DFT results

TiW3 (P4/mmm) | PET-MAD-S 1.6 (machine-learned potential) | mean atomic volume: 16.1 Å³ per atom
AlB2-type VB2 (P6/mmm), at 10 GPa | PET-OMAD-S (machine-learned potential) | mean atomic volume: 7.4 Å³ per atom [expt.: VB2 (P6/mmm) at ambient pressure: volume = 7.82 Å³/atom (diffraction)]
Al2GaN4P (I-42m) | GGA-PBEsol | mean atomic volume: 11.0 Å³ per atom
fcc Ca | GGA-PBE | mean atomic volume: 42.2 Å³ per atom [expt.: volume = 43.34 Å³/atom (diffraction)]
NaCl-type MgSe | PET-OMat-S (machine-learned potential) | mean atomic volume: 20.9 Å³ per atom
MoN2Nb (Imm2) | GGA-PBEsol | mean atomic volume: 10.3 Å³ per atom
fluorite-type H2Lu, under 2 GPa | GGA-PBEsol | mean atomic volume: 10.0 Å³ per atom [expt.: H2Lu (Fm-3m) at ambient pressure: volume = 10.62 Å³/atom (diffraction)]
InNaO2 (R-3m) | TPSS | mean atomic volume: 15.6 Å³ per atom
BMoW (P3m1) | LDA | mean atomic volume: 12.4 Å³ per atom
hexagonal SZn | Stillinger-Weber (force field) | mean atomic volume: 19.7 Å³ per atom [expt.: volume = 19.81 Å³/atom (diffraction)]
NaNCO (R3m), -1.5% biaxial strain in the (0001) plane | MACE-MPA-0 (machine-learned potential) | mean atomic volume: 14.7 Å³ per atom [expt.: unstrained NaNCO (R3m): volume = 13.93 Å³/atom (diffraction)]
zinc-blende SiGe (F-43m), at 0.5 GPa | GGA-PBEsol | mean atomic volume: 21.3 Å³ per atom
As3Ga4Sb (I-42m) | LDA | mean atomic volume: 23.3 Å³ per atom
AlN, under 4.5 GPa | GGA-PBE | mean atomic volume: 10.5 Å³ per atom [expt.: AlN (P63mc) at ambient pressure: volume = 10.43 Å³/atom (diffraction)]
Cl4Li3Na (Pm-3m) | GGA-PBE | mean atomic volume: 18.9 Å³ per atom
CdHgSe2 (R3m) | LDA | mean atomic volume: 27.8 Å³ per atom
Pb3Se2Te (P-3m1) | GGA-PBEsol | mean atomic volume: 30.0 Å³ per atom
fluorite CaF2, biaxially strained by +1.5% in the (001) plane | LDA | mean atomic volume: 13.2 Å³ per atom [expt.: unstrained CaF2 (Fm-3m): volume = 13.59 Å³/atom (298 K, diffraction)]
CuIr2W (P4/mmm) | r²SCAN | mean atomic volume: 14.0 Å³ per atom
MgSe2Zn (R3m) | GGA-PBE | mean atomic volume: 25.2 Å³ per atom
alpha-BeO4S, biaxially strained by -1.2% in the (001) plane | LDA | mean atomic volume: 11.0 Å³ per atom [expt.: unstrained BeO4S (I-4): volume = 11.59 Å³/atom (diffraction)]
rock salt SnTe | GGA-PBEsol | mean atomic volume: 30.9 Å³ per atom [expt.: volume = 31.11 Å³/atom (diffraction)]
Cl4LiNa3 (Pm-3m) | PET-OMat-S (machine-learned potential) | mean atomic volume: 21.8 Å³ per atom
MgNaSb (P4/nmm) | LDA | mean atomic volume: 25.7 Å³ per atom [expt.: volume = 27.57 Å³/atom (diffraction)]
cubic CV | r²SCAN | mean atomic volume: 9.0 Å³ per atom [expt.: volume = 9.14 Å³/atom (diffraction)]
C2GeMo (R3m) | r2SCAN+SOC | mean atomic volume: 12.5 Å³ per atom
hcp Re (P63/mmc) | r²SCAN | mean atomic volume: 14.7 Å³ per atom [expt.: volume = 14.71 Å³/atom (diffraction)]
CaMg2N2 (P-3m1), biaxially strained by -0.8% in the (0001) plane | LDA | mean atomic volume: 12.5 Å³ per atom
CNb2Sn MAX phase | r²SCAN | mean atomic volume: 15.9 Å³ per atom
MgO2Zn (R-3m), biaxially strained by +3% in the (0001) plane | LDA | mean atomic volume: 9.6 Å³ per atom
alpha-F2HK | PET-OMAD-S (machine-learned potential) | mean atomic volume: 13.4 Å³ per atom [expt.: volume = 13.68 Å³/atom (diffraction)]
hexagonal CdS | GGA-PBEsol | mean atomic volume: 24.8 Å³ per atom [expt.: volume = 25.12 Å³/atom (diffraction)]